DFT results

r²SCAN gives Nb6IrSi (Pm-3, No. 200) a bulk modulus K of 209 GPa.
r²SCAN gives Ho3MnNi4Sb4 (P-43m, No. 215) a bulk modulus K of 101 GPa.
r²SCAN gives V6O13 (Fmmm, No. 69) a bulk modulus K of 184 GPa.
r²SCAN gives Li7Si2 (P-3m1, No. 164) a bulk modulus K of 34 GPa.
r²SCAN gives BeGaBO4 (R3, No. 146) a bulk modulus K of 204 GPa.
r²SCAN gives RbBiMo2O8 (P-3m1) a bulk modulus K of 26 GPa.
r²SCAN+U gives Rb2Ni2(SO4)3 langbeinite a bulk modulus K of 69 GPa.
r²SCAN+U gives NaCu3Hf2O6 (P63/mcm, No. 193) a bulk modulus K of 105 GPa.
r²SCAN gives Rh3Bi2 (R-3m, No. 166) a bulk modulus K of 131 GPa.
r²SCAN gives LaY2Ta3O12 (C2/c, No. 15) a bulk modulus K of 152 GPa.
r²SCAN+rVV10 predicts that Mg3Te2Se (Imm2, No. 44) has a bulk modulus K of 42 GPa.
r²SCAN gives DyHf3Ir2 (Pmc21, No. 26) a bulk modulus K of 134 GPa.
r²SCAN gives BeW6O12 (R-3, No. 148) a bulk modulus K of 153 GPa.
r²SCAN+rVV10 predicts that As2O2S (Pc, No. 7) has a bulk modulus K of 12 GPa.
r²SCAN+rVV10 predicts that Sr2NbO4 (I4/mmm, No. 139) has a bulk modulus K of 145 GPa.
r²SCAN+rVV10 gives Ca2Bi2Te2S3 (P-3m1, No. 164) a bulk modulus K of 37 GPa.
r²SCAN predicts that RuSe (P63/mmc) has a bulk modulus K of 170 GPa.
r²SCAN+U gives TiNb3O6 (R-3, No. 148) a bulk modulus K of 164 GPa.
r²SCAN+U gives MgNiP2O7 (P1, No. 1) a bulk modulus K of 120 GPa.
r²SCAN gives LaI3 (R-3c) a bulk modulus K of 12 GPa.
r²SCAN+rVV10 predicts that MgInAlS4 (Imma) has a bulk modulus K of 81 GPa.
r²SCAN predicts that Li3Cu2Zn4 (P-3m1, No. 164) has a bulk modulus K of 73 GPa.
r²SCAN+rVV10 gives Mg3BiSb5 (I212121) a bulk modulus K of 33 GPa.
r²SCAN gives Sc3MoN4 (Pm-3m, No. 221) a bulk modulus K of 230 GPa.
As measured, Mg2Si (Fm-3m) has a bulk modulus of 55 GPa. r²SCAN gives Mg2Si (R-3, No. 148) a bulk modulus K of 11 GPa.
r²SCAN predicts that Ag2Cd2GaAlTe3Se3 (P1) has a bulk modulus K of 48 GPa.
r²SCAN gives GaCr5Se8 (C2/m, No. 12) a bulk modulus K of 52 GPa.
r²SCAN+rVV10 gives TlNbO2F2 (Pc) a bulk modulus K of 59 GPa.
r²SCAN gives Fe3Cu3Zn2 (P4/mmm, No. 123) a bulk modulus K of 150 GPa.
r²SCAN gives Y5Si2Sb2 (Cmce, No. 64) a bulk modulus K of 63 GPa.
GGA-PBEsol gives Li12Al3Si4 (I-43d, No. 220) a bulk modulus K of 36 GPa.
Experiment gives Sr2IrO4 (I41/acd) a bulk modulus of 162 GPa (20 K, synchrotron powder XRD in a diamond anvil cell with helium). r²SCAN gives Sr2IrO4 (P-62m, No. 189) a bulk modulus K of 131 GPa.